Computed values

CdI2-type SnSe₂, -2.25% strain applied along the [1-100] axis / HSE06@PBE / calculated band gap: 0.81 eV; vs expt.: unstrained SnSe2 (P-3m1): band gap = 1.31 eV (indirect absorption edge at 5-300 K)